We ran DFT-LDA on the (11-20) surface of Bi2Sb2Te3 (R-3m) (6.6 Å film) and found that its work function is 4.68 eV.

We ran HSE06 hybrid DFT on the (110) surface of Na3BrI2 (I4/mmm) (9.4 Å film) and found that its surface energy is 0.09 J/m².

When S1 Se1 Zr1 (P6₃mc, No. 186) is calculated with HSE06+D3(BJ), the calculated widest gap near the Fermi level is 1.422 eV and the calculated gap between filled and empty levels is 1.422 eV. Experiment gives S1 Se1 Zr1 (alloy, P-3m1) a band gap of 1.32 eV (optical absorption).

When the (110) surface of Ag1 Mg1 Sn1 (F4̄3m, No. 216) (13.7 Å thick film) is calculated with DFT (PBEsol), the work function is 4.28 eV.

When the (100) surface of As2 Ga2 In1 Sb1 (Imm2, No. 44) (8.4 Å thick film) is calculated with r2SCAN meta-GGA, the mean distance to the nearest neighbour is 2.510 Å, the distance between the film's outermost nuclei is 7.221 Å and the shortest distance between two atoms is 2.427 Å.

We ran r2SCAN meta-GGA on substitutional Ga on the Al site (Ga_Al) (3-fold site) in Al5 La1 Rh1 (P4/mmm, No. 123) (1-in-20 replacement) and found that its substitution energy is 0.05 eV.

We ran EAM (force field) on the (100) surface of Ni3 Ta2 (P4/nmm, No. 129) (4.7 Å thick film) and found that its surface energy is 2.19 J/m².

When substitutional Cr on the W site (Cr_W) in O6 Rh2 W1 (P4₂/mnm, No. 136) (1-in-4 replacement) is calculated with r2SCAN meta-GGA, the substitution energy is 1.58 eV.

We ran optB88-vdW on the (010) surface of Mn1 Rh3 Sc2 (Cmmm, No. 65) (19.7 Å thick film) and found that its density of states within about 0.2 eV of the Fermi level is 0.489 states/eV per atom, its spin polarisation near the Fermi level is 13.28 % and its largest spin moment on one atom is 3.663 μB.

When substitutional Se on the S site (Se_S) in a sheet of H1 Nb1 S2 (1-in-18 replacement) is calculated with HSE06 hybrid DFT (remark: doubtful), the ionization potential is 7.20 eV.

We ran DFT (PBEsol) on the (110) surface of Ag1 Hf1 In1 Pd1 (F4̄3m, No. 216) (11.6 Å thick film) and found that its surface energy is 1.48 J/m².

We ran OFR2 on substitutional Sr on the Ba site (Sr_Ba) in Ba2 La1 O6 Ru1 (P1̄, No. 2) (1-in-6 replacement) (remark: not the ground state) and found that its net spin moment of the cell is 9 μB and its largest spin moment on one atom is 1.982 μB.

We ran PET-OMat-S (machine-learned potential) on the (001) surface of Cr2 Ni1 Pd6 (Fmmm, No. 69) (11.6 Å thick film) (remark: not the ground state) and found that its surface energy is 1.74 J/m².

When substitutional Ni on the In site (Ni_In) in 3R-CuInO₂ (1-in-7 replacement) is calculated with DFT (PBEsol), the substitution energy is 2.28 eV.

When a 2D form of Br4 Mg1 Pb1 (P2/m, No. 10) (thickness 1 layer) is calculated with TASK (remark: doubtful), the mean electron effective mass is 1.19 electron masses.

We ran rMS-RPBEl on the (111) surface of Ru3 V1 (Pm3̄m, No. 221) (10.8 Å thick film) and found that its work function is 4.65 eV.

When the (100) surface of PbBiO2F (P21/m) (12.3 Å film) is calculated with HSE06 hybrid DFT, the ionization potential is 5.91 eV.

When Ag8 Se1 Te3 (P1, No. 1) is calculated with DFT (PBEsol), the calculated gap between filled and empty levels is 0.107 eV.

We ran r2SCAN meta-GGA on a neutral C vacancy (V_C) in C1 Sb2 Sc2 Y2 (I4/mmm, No. 139) (35 atoms per supercell) and found that its density of states within about 0.4 eV of the Fermi level is 0.790 states/eV per atom.

We ran DFT (PBEsol) on Ba2Bi2S5 (C2/m) and found that its lowest optical phonon at the zone centre (negative if imaginary) is 58.29 cm⁻¹.

We ran r2SCAN meta-GGA on SrLa5In4 (P4/mmm) and found that its lattice constant a is 3.955 Å, its lattice constant c is 22.07 Å, its density is 5.970 g/cm³, its mean distance to the nearest neighbour is 3.450 Å and its shortest distance between two atoms is 3.360 Å.

When Fe1 Ti2 V3 (R3̄m, No. 166) is calculated with r2SCAN+rVV10, the density of states within about 0.4 eV of the Fermi level is 0.996 states/eV per atom.

When a neutral Cd vacancy (V_Cd) (site 2 of 2) in Cd2 Hg1 S3 (P6₃mc, No. 186) (36 atoms per supercell) is calculated with HSE06 hybrid DFT, the calculated gap between filled and empty levels is 0.000 eV.

When BaMoF6 (R-3m) is calculated with DFT (PBEsol), the net magnetic moment is 0.25 μB per atom.